Q: What does r2SCAN give for GaAl3As4 [P-43m]?
A: The formation energy per atom is -0.6 eV atom⁻¹.

Q: What does HSE06 give for BiMn3(IO3)(SeO3)7 [No. 1]?
A: The formation energy per atom is -0.9 eV atom⁻¹.

Task: estimate the r2SCAN result for Th16Au17In15 [I-43m].
Answer: formation energy per atom -0.7 eV atom⁻¹

Task: estimate the r2SCAN result for Tb2CdS4 [No. 227].
Answer: formation energy per atom -1.9 eV atom⁻¹

Task: estimate the r2SCAN+rVV10 result for KNbTe2 [No. 187].
Answer: formation energy per atom -0.8 eV atom⁻¹

Task: estimate the r2SCAN result for Al23Ge6RuO48 [Pm].
Answer: formation energy per atom -2.8 eV atom⁻¹

Task: estimate the r2SCAN result for BaSnAs2 [No. 15].
Answer: formation energy per atom -0.8 eV atom⁻¹

Q: What does r2SCAN+rVV10 give for Rh3SbTe2 [No. 63]?
A: The formation energy per atom is -0.4 eV atom⁻¹.

Q: What does r2SCAN give for Y16HfN19 [No. 99]?
A: The formation energy per atom is -1.8 eV atom⁻¹.

Experiment gives LiAlO2 (P41212) a formation enthalpy of -1190 kJ/mol (298 K, Kubaschewski's thermochemical tables).
Q: What does PBE0 give for α-LiAlO2 [R-3m]?
A: The formation energy per atom is -2.9 eV atom⁻¹.

Q: What does r2SCAN+rVV10 give for In31MoSe40S8 [No. 1]?
A: The formation energy per atom is -0.6 eV atom⁻¹.

Q: What does r2SCAN+U give for Zn11Fe6Sn6O32 [No. 155]?
A: The formation energy per atom is -1.8 eV atom⁻¹.

Task: estimate the r2SCAN result for Cs4Rb8Cu12V7SbO32 [No. 160].
Answer: formation energy per atom -1.8 eV atom⁻¹

Q: What does r2SCAN give for Re2N3 [Cmcm]?
A: The formation energy per atom is 0.2 eV atom⁻¹.

Q: What does r2SCAN give for MoGe2 (molybdenum digermanide) [No. 180]?
A: The formation energy per atom is -0.1 eV atom⁻¹.

Q: What does vdW-DF-cx give for Er3O3SeCl [P4/nmm]?
A: The formation energy per atom is -3.2 eV atom⁻¹.

Q: What does r2SCAN give for Li3Mg22TiGe13 [No. 146]?
A: The formation energy per atom is -0.3 eV atom⁻¹.

Q: What does r2SCAN+rVV10 give for CaTa2F12 [No. 4]?
A: The formation energy per atom is -3.7 eV atom⁻¹.

Measurements on Li2CrO4 (R-3) find a formation enthalpy of -1389 kJ/mol (298.15 K, National Bureau of Standards evaluation of thermochemical measurements).
Task: estimate the r2SCAN result for Li2CrO4 (lithium chromate) [No. 148].
Answer: formation energy per atom -2.1 eV atom⁻¹

Task: estimate the r2SCAN+rVV10 result for Rb4Ag33 [No. 147].
Answer: formation energy per atom 0.0 eV atom⁻¹

Q: What does HSEsol give for Cd7Zn24GaPTe31 [No. 160]?
A: The formation energy per atom is -0.6 eV atom⁻¹.

Task: estimate the r2SCAN result for Sc4Hf4C7 [P2/m].
Answer: formation energy per atom -0.8 eV atom⁻¹

Q: What does PBEsol give for V3Cu4 [No. 67]?
A: The formation energy per atom is 0.0 eV atom⁻¹.

Task: estimate the r2SCAN result for Ti2SnO6 [No. 162].
Answer: formation energy per atom -2.8 eV atom⁻¹

Q: What does HSE06 give for LaAc3O3(O2)3 [No. 2]?
A: The formation energy per atom is -2.7 eV atom⁻¹.

Task: estimate the HSE06+D3 result for YCuTe2 [No. 160].
Answer: formation energy per atom -1.1 eV atom⁻¹

Task: estimate the r2SCAN result for ZrV17B36 [No. 191].
Answer: formation energy per atom -0.8 eV atom⁻¹

As measured, InS (Pnnm) has a formation enthalpy of -0.7 eV/atom (298 K, thermochemical tables).
Q: What does PBEsol give for InS (indium monosulfide) [No. 8]?
A: The formation energy per atom is -0.5 eV atom⁻¹.

Q: What does OFR2 give for Pt8Ga2AlGe5 [Pm]?
A: The formation energy per atom is -0.6 eV atom⁻¹.

Task: estimate the r2SCAN result for Cr7Nb5O24 [No. 35].
Answer: formation energy per atom -2.6 eV atom⁻¹

Task: estimate the r2SCAN result for Ni4GaGe3 [P21/m].
Answer: formation energy per atom -0.3 eV atom⁻¹

Q: What does r2SCAN give for CeMnGe [No. 129]?
A: The formation energy per atom is -0.6 eV atom⁻¹.